Computed values

* O3-NaScO2 (R-3m), at 4 GPa: DFT (PBEsol) cell volume per atom 11.1 Å^3/atom; vs observed: NaScO2 (R-3m) at ambient pressure: volume 11.77 Å³/atom (diffraction)